{"compound": "ZrV2Se4Te2", "space_group": "P3m1", "method": "r2SCAN+rVV10", "net magnetic moment μ [μB per atom]": 0.3}
{"compound": "CaIrO3-type MgSiO3", "system": "at 1.5 GPa", "method": "LC-ωPBE", "energy at which optical absorption first reaches 10 per micrometre [eV]": 13.89, "spectral reflectance at 589 nm [%]": 4.541, "real part of the complex refractive index at 589 nm": 1.542, "extinction coefficient at 589 nm": 0.000, "real part of the complex refractive index at 193 nm": 1.581, "extinction coefficient at 193 nm": 0.000, "expt.": "MgSiO3 (clinoenstatite, P21/c) at ambient pressure: refractive index 1.66 (at 589 nm)"}
{"compound": "Pt2AgCu2In", "space_group": "P3m1", "method": "SevenNet-0 (machine-learned potential)", "C11 [GPa]": 146.6, "C12 [GPa]": 135.6, "C13 [GPa]": 79.24, "C33 [GPa]": 169.0, "C44 [GPa]": -14.43}
{"compound": "TaF3Cl", "space_group": "Pm-3m", "method": "LAK", "heat of formation [eV/atom]": -2.5}
{"compound": "δ′-NbN", "space_group": "P63/mmc", "method": "HSE06 hybrid DFT", "V/N [Å³/atom]": 10, "expt.": "volume 10.55 Å³/atom (diffraction)"}
{"compound": "Nb8Au", "space_group": "I4/mmm", "system": "-2% biaxial strain in the (001) plane", "method": "HSE06 hybrid DFT", "calculated band gap E_g [eV]": 0.0}
{"compound": "Zr3TaSn2", "space_group": "P-3m1", "method": "DFT (PBEsol)", "C33 [GPa]": 225.6, "C44 [GPa]": 33.12, "Hill-averaged Poisson ratio": 0.361, "polycrystalline P-wave velocity [km/s]": 4.437, "S-wave velocity of the polycrystalline material [km/s]": 2.070, "Θ_D (elastic) [K]": 252.8}
{"compound": "MnFe6Ge", "space_group": "P-6m2", "system": "+3.6% uniaxial strain along [11-20], other dimensions held", "method": "HSE06 hybrid DFT", "remark": "doubtful: the cells may differ in a second way, such as a distortion that only some of them made, so their differences needn't come from the stated change", "DOS within ~0.2 eV of E_F [states/eV per atom]": 0.340}
{"compound": "WHfO4", "space_group": "P4/nbm", "method": "DFT (PBEsol)", "mass per unit volume [g/cc]": 11.59, "mean nearest-neighbour distance [angstrom]": 2.130, "lattice constant a [angstrom]": 5.008, "lattice parameter c [angstrom]": 4.870, "average distance from the Hf site to its 4 nearest neighbors [angstrom]": 2.167}
{"compound": "Ti2MoCN2", "space_group": "I4mm", "system": "at 8 GPa", "method": "PET-OMat-S (machine-learned potential)", "V/N [Å³/atom]": 10}
{"compound": "TaNb2SiC4", "space_group": "P3m1", "system": "P3m1 order with 30% unlike pairs", "method": "HSE06 hybrid DFT", "DOS within ~0.4 eV of E_F [states/eV per atom]": 0.334}
{"compound": "C18H12Br4", "space_group": "P-1", "system": "at 8 GPa", "method": "r2SCAN+D3(BJ)", "lowest Γ-point phonon frequency excluding acoustic modes (imaginary reported as negative) [1/cm]": 65.27}
{"compound": "Hf6Zn4InPb", "space_group": "I4/mmm", "system": "+2% biaxial strain in the (001) plane", "method": "DFT (PBEsol)", "calculated band gap E_g [eV]": 0.0}
{"compound": "PtIn7", "space_group": "Fm-3m", "method": "DFT (PBEsol)", "V/N [Å³/atom]": 23}
{"compound": "2H-NbSe2", "method": "r2SCAN+D3(BJ)", "mean nearest-neighbour distance [angstrom]": 2.598, "lattice constant a [angstrom]": 3.459, "shortest Nb nearest-neighbor distance [angstrom]": 2.598, "expt.": "a = 3.44 Å"}
{"compound": "MoIrSi", "space_group": "Pnma", "system": "on the lattice of MoCoSi", "method": "HSEsol+SOC", "DOS within ~0.4 eV of E_F [states/eV per atom]": 0.430}